Simulation summary

When juangodoyite Na2Cu(CO3)2 in P21/c is calculated with r²SCAN+rVV10 (remark: the magnetic order is undecided), the maximum atomic magnetic moment μ_max is 0.66 Bohr magnetons, the μ_0M is 0.09 T and the lowest energy among non-FM spin configurations, referenced to FM is 0.0 meV per magnetic atom.

When Cu3Mo2O9 in Pnma is calculated with r²SCAN+U, the maximum atomic magnetic moment μ_max is 0.73 Bohr magnetons, the μ_0M is 0.00 T and the lowest energy among non-FM spin configurations, referenced to FM is -10 meV per magnetic atom. Experimentally, it has an ordered moment of 0.74 μB (for Cu, the largest of the copper sites' moments, at 1.6 K, by neutron diffraction, on a powder).

When MnFe4Si3 in Amm2 is calculated with r²SCAN (remark: the magnetic order is undecided), the maximum atomic magnetic moment μ_max is 3.17 Bohr magnetons, the μ_0M is 1.32 T, the Fermi-level spin polarization magnitude is 53.7 % and the lowest energy among non-FM spin configurations, referenced to FM is 1 meV per magnetic atom. In the lab, MnFe4Si3 (alloy, P63/mcm) shows a saturation moment per atom of 0.9523 μB (20 K, vibrating-sample magnetometry).

When HfV2O6 in C2/m is calculated with r²SCAN+U, the maximum atomic magnetic moment μ_max is 0.73 Bohr magnetons, the μ_0M is 0.00 T and the lowest energy among non-FM spin configurations, referenced to FM is -1 meV per magnetic atom.

We ran r²SCAN on ScMn6AlGe5 in P-6m2 and found that its maximum atomic magnetic moment μ_max is 3.05 Bohr magnetons, its μ_0M is 0.00 T, its Fermi-level spin polarization magnitude is 0.00 % and its lowest energy among non-FM spin configurations, referenced to FM is -8.3 meV per magnetic atom.

We ran r²SCAN on Mo2Mn3Si in P63/mmc and found that its maximum atomic magnetic moment μ_max is 2.46 Bohr magnetons, its μ_0M is 0.00 T, its Fermi-level spin polarization magnitude is 0.00 % and its lowest energy among non-FM spin configurations, referenced to FM is -52 meV per magnetic atom.

We ran r²SCAN on W2FeB2 in P4/mbm and found that its maximum atomic magnetic moment μ_max is 2.38 Bohr magnetons, its μ_0M is 0.00 T, its Fermi-level spin polarization magnitude is 0.00 % and its lowest energy among non-FM spin configurations, referenced to FM is -65 meV per magnetic atom.

When Ta6Co16Ge7 in Fm-3m is calculated with r²SCAN, the maximum atomic magnetic moment μ_max is 1.28 Bohr magnetons, the μ_0M is 0.00 T, the Fermi-level spin polarization magnitude is 0.00 % and the lowest energy among non-FM spin configurations, referenced to FM is -16 meV per magnetic atom.

When MgMn6Sn6 in P6/mmm is calculated with r²SCAN, the maximum atomic magnetic moment μ_max is 3.68 Bohr magnetons, the μ_0M is 0.00 T, the Fermi-level spin polarization magnitude is 0.00 % and the lowest energy among non-FM spin configurations, referenced to FM is -34 meV per magnetic atom. When it is measured, the ordered moment is 2.32 μB (powder, for Mn, 2 K, neutron diffraction).

We ran r²SCAN on Cu2Cr3SbS8 in R-3m and found that its maximum atomic magnetic moment μ_max is 2.73 Bohr magnetons, its μ_0M is 0.00 T, its Fermi-level spin polarization magnitude is 0.00 % and its lowest energy among non-FM spin configurations, referenced to FM is -17 meV per magnetic atom.

We ran r²SCAN on PaMnSi in Pnma and found that its maximum atomic magnetic moment μ_max is 2.99 Bohr magnetons, its μ_0M is 0.00 T, its Fermi-level spin polarization magnitude is 0.00 % and its lowest energy among non-FM spin configurations, referenced to FM is -4 meV per magnetic atom.

We ran r²SCAN on Ag6VF12 in R-3 (remark: the magnetic order is undecided) and found that its maximum atomic magnetic moment μ_max is 0.43 Bohr magnetons, its μ_0M is 0.04 T and its Fermi-level spin polarization magnitude is 98 %.

We ran r²SCAN on Nb3Fe3Be2B in P-62m and found that its maximum atomic magnetic moment μ_max is 1.74 Bohr magnetons, its μ_0M is 0.00 T, its Fermi-level spin polarization magnitude is 0.00 % and its lowest energy among non-FM spin configurations, referenced to FM is -177 meV per magnetic atom.

We ran r²SCAN+U on SrBiFeTiO6 in R3 and found that its maximum atomic magnetic moment μ_max is 3.97 Bohr magnetons, its μ_0M is 0.00 T and its lowest energy among non-FM spin configurations, referenced to FM is -13 meV per magnetic atom.

When beta-CsCoO2 is calculated with r²SCAN, the maximum atomic magnetic moment μ_max is 2.61 Bohr magnetons, the μ_0M is 0.00 T and the lowest energy among non-FM spin configurations, referenced to FM is -173 meV per magnetic atom. Experimentally, it has an ordered moment of 2.628 μB (for Co, 300 K, neutron powder diffraction).

When TiVO3 in R3c is calculated with r²SCAN, the maximum atomic magnetic moment μ_max is 1.76 Bohr magnetons, the μ_0M is 0.00 T and the lowest energy among non-FM spin configurations, referenced to FM is -116 meV per magnetic atom.

When ScMnSi in P-62m is calculated with r²SCAN, the maximum atomic magnetic moment μ_max is 3.39 Bohr magnetons, the μ_0M is 0.00 T, the Fermi-level spin polarization magnitude is 0.00 % and the lowest energy among non-FM spin configurations, referenced to FM is -71 meV per magnetic atom.

We ran r²SCAN+U on FeInF6 in R-3 and found that its maximum atomic magnetic moment μ_max is 4.11 Bohr magnetons, its μ_0M is 0.00 T and its lowest energy among non-FM spin configurations, referenced to FM is -4 meV per magnetic atom.

When Mn5Ga2Si in I4/mmm is calculated with r²SCAN (remark: the magnetic order is undecided), the maximum atomic magnetic moment μ_max is 3.53 Bohr magnetons, the μ_0M is 0.76 T, the Fermi-level spin polarization magnitude is 20 % and the lowest energy among non-FM spin configurations, referenced to FM is -59 meV per magnetic atom.

We ran r²SCAN on HfMnSi in Pnma and found that its maximum atomic magnetic moment μ_max is 3.05 Bohr magnetons, its μ_0M is 0.00 T, its Fermi-level spin polarization magnitude is 0.00 % and its lowest energy among non-FM spin configurations, referenced to FM is -64 meV per magnetic atom.

We ran r²SCAN+rVV10 on VNiAs in Pnma and found that its maximum atomic magnetic moment μ_max is 1.76 Bohr magnetons, its μ_0M is 0.00 T, its Fermi-level spin polarization magnitude is 0.00 % and its lowest energy among non-FM spin configurations, referenced to FM is -70 meV per magnetic atom.

When CaMo2O4 in I41/amd is calculated with r²SCAN+U, the maximum atomic magnetic moment μ_max is 1.78 Bohr magnetons, the μ_0M is 0.00 T and the lowest energy among non-FM spin configurations, referenced to FM is -81.3 meV per magnetic atom.

When Lu2Cu(SO4)2(TeO3)2 in P-1 is calculated with r²SCAN+rVV10, the maximum atomic magnetic moment μ_max is 0.69 Bohr magnetons, the μ_0M is 0.00 T and the lowest energy among non-FM spin configurations, referenced to FM is -1 meV per magnetic atom.

We ran r²SCAN on WCo7 in P-6m2 and found that its maximum atomic magnetic moment μ_max is 2.03 Bohr magnetons, its μ_0M is 1.15 T, its Fermi-level spin polarization magnitude is 50 % and its lowest energy among non-FM spin configurations, referenced to FM is 64 meV per magnetic atom.